HfMn₄Zr (space group P6₃mc), no spin by r²SCAN+rVV10 → DOS within ~0.4 eV of EF 1.219 states/eV per atom
GeO₈Si₃ (space group C2), +4.5% biaxial strain in the (001) plane, other dimensions held by HSE06@PBE → theoretical E_gap 6.26 eV
CoFeNiPd (space group Pmmm), -1% uniaxial strain along [100] by PBEsol → DOS within ~0.2 eV of EF 0.716 states/eV per atom, spin polarization around the Fermi energy -60.21 %, largest single-site spin moment (m_max) 2.842 μB, strain energy 0.468 meV per atom, σ_uniaxial (tensile > 0) -1.379 GPa
CuGaO₂ (space group P3m1) by PBEsol → DOS within ~0.2 eV of EF 0.412 states/eV per atom, mean carrier speed at the Fermi energy 1.353 10⁵ m/s, spin polarization around the Fermi energy -15.70 %, largest single-site spin moment (m_max) 0.090 μB
C₄GeSi₄Sn (space group P3m1), +1.5% biaxial strain in the (0001) plane, other dimensions held by rev-vdW-DF2 → strain energy 7.577 meV per atom, ⟨σ∥⟩ (tension positive) 5.883 GPa
C₈Mo₃Si₅ (space group P3m1), +0.75% biaxial strain in the (0001) plane by PBEsol → DOS within ~0.4 eV of EF 0.414 states/eV per atom
alpha-B₂Mo (space group P6/mmm) by r2SCAN → θD from the mean sound velocity 768.2 K; vs experiment: B2Mo (phase not stated): Debye temperature = 534 K (calorimetric, low-temperature heat capacity)
CoOSZn (space group P3m1), +2.4% biaxial strain in the (0001) plane by LDA+U → largest single-site spin moment (m_max) 2.562 μB
Ti5Nb2N7 (space group C2/m), +2.25% biaxial strain in the (010) plane, other dimensions held by PET-OMat-S (machine-learned potential) → strain energy 19.08 meV per atom, ⟨σ∥⟩ (tension positive) 12.81 GPa
NiO₃Sb (space group R3c) by PBEsol (remark: not the ground state) → cell volume per atom 11.5 A^3/atom
Co₃Pd (space group Cmmm) by WC → net magnetization 1.40 Bohr magnetons per atom
Ba₂CrMnO₆ (space group P4/mmm) by PBEsol (remark: not the ground state) → elastic stiffness c13 124.1 GPa, elastic stiffness c33 271.9 GPa, elastic stiffness c44 131.5 GPa, largest single-site spin moment (m_max) 2.580 μB
MgO₂ (space group R3̄m) by HSE06@PBE → theoretical E_gap 4.71 eV; vs experiment: MgO2 (Pa-3): optical gap = 4.41 eV (nanostructure, UV-Vis absorption)
MoTa (space group Cmmm) by PBE → DOS within ~0.2 eV of EF 0.727 states/eV per atom, mean carrier speed at the Fermi energy 6.447 10⁵ m/s
ZrTiSiGe (space group Pmm2) by PBE → cell volume per atom 17.3 A^3/atom
InAlO3 (space group R3c), +3% biaxial strain in the (0001) plane by PBE0@PBE → theoretical E_gap 4.14 eV
SnGeF2I2 (space group R-3m) by LDA → E_form -1.39 eV atom⁻¹
CrN₅Nb₄ (space group R3̄m) by PET-OMat-S (machine-learned potential) → compression modulus 270 GPa
CdSb2 (space group P21/m) by PBE+D3 → theoretical E_gap 0.00 eV
Co₃Te₄ (space group Fd3̄m) by PBE (remark: doubtful) → spin polarization around the Fermi energy -11.84 %, largest single-site spin moment (m_max) 0.343 μB
ReS₂Se₂Sn (space group P6̄m2) by PBE+D3(BJ) → DOS within ~0.2 eV of EF 0.477 states/eV per atom
Ba2BiTaSe6 (space group Fm-3m) by HSE06@PBE → theoretical lowest direct band-gap energy E_dir 1.562 eV
Mo₄S₇Se (space group R3m), on the lattice of Sn4S7Se by PBEsol → DOS within ~0.4 eV of EF 0.524 states/eV per atom, spin polarization around the Fermi energy 24.63 %, largest single-site spin moment (m_max) 1.350 μB
Mg7Zr (space group Fm-3m) by PBEsol → theoretical E_gap 0.00 eV
SnPbGe2 (space group Pmm2) by MACE-MPA-0 (machine-learned potential) → minimum optical phonon frequency ω_min at the Γ point (imaginary modes negative) 28.86 cm⁻¹
STi (space group P6₃/mmc), -1.5% uniaxial strain along [11-20] by vdW-DF-C09 → minimum optical phonon frequency ω_min at the Γ point (imaginary modes negative) 249.3 cm⁻¹
Pd2CuIn (space group P3m1) by PBEsol → theoretical E_gap 0.00 eV
AlN₃Sc₂ (space group C2/c) by PBEsol (remark: doubtful) → electron effective mass m* 0.30 m₀
HfTiO4 (space group I-4m2), +1% uniaxial strain along [001] by MACE-MPA-0 (machine-learned potential) → strain energy 0.548 meV per atom, σ_uniaxial (tensile > 0) 1.328 GPa
S₇SeSn₄ (space group R3m), +3.6% biaxial strain in the (0001) plane by PBEsol → cell volume per atom 24.9 A^3/atom
Cd₃Tl (space group R3̄m) by LAK → DOS within ~0.2 eV of EF 0.349 states/eV per atom
Na₂S (space group P6₃/mmc) by r2SCAN → E_form -1.19 eV atom⁻¹; vs experiment: Na2S (Fm-3m): formation enthalpy = -386.6 kJ/mol (298 K)